vdW-DF-cx predicts that In2Te (space group Cmcm) (+1% equibiaxial strain in (100)) has a V/N of 31.0 A^3/atom.
hybrid DFT (HSE06) predicts that B2 NiAl (space group Pm-3m) (+2% uniaxial strain along [110]) has a V/N of 11.8 A^3/atom. Experimentally, unstrained NiAl (Pm-3m) has a volume of 11.96 Å³/atom (diffraction).
hybrid DFT (HSE06) gives SnAu3CaGe (space group P-6m2) a V/N of 22.1 A^3/atom.
hybrid DFT (HSE06) gives Al5Mn (space group Amm2) a V/N of 14.0 A^3/atom.
PET-OMat-S (machine-learned potential) predicts that AuHg2GaS4 (space group I-42m) has a V/N of 24.3 A^3/atom.
DFT (LDA) gives In2SbAs (space group P-4m2) a V/N of 30.3 A^3/atom.
DFT (r2SCAN) predicts that BaTaNbO6 (space group Cm) has a V/N of 15.7 A^3/atom.
hybrid DFT (HSE06) predicts that KBC (space group P6_3/mmc) has a V/N of 11.5 A^3/atom.
DFT (r2SCAN) gives In2ZnSiO6 (space group R3) a V/N of 10.6 A^3/atom.
MACE-MPA-0 (machine-learned potential) predicts that FeHf4 (space group I4/m) (pressure: 6 GPa) has a V/N of 18.4 A^3/atom.
DFT (LDA) gives Ta2C (space group P-31m) a V/N of 13.4 A^3/atom. When Ta2C (P-3m1) is measured, the volume is 13.77 Å³/atom (293 K, diffraction).
DFT (r2SCAN) predicts that Zn3Cd2Se3Te2 (space group R3m) (+1% equibiaxial strain in (11-20)) has a V/N of 27.8 A^3/atom.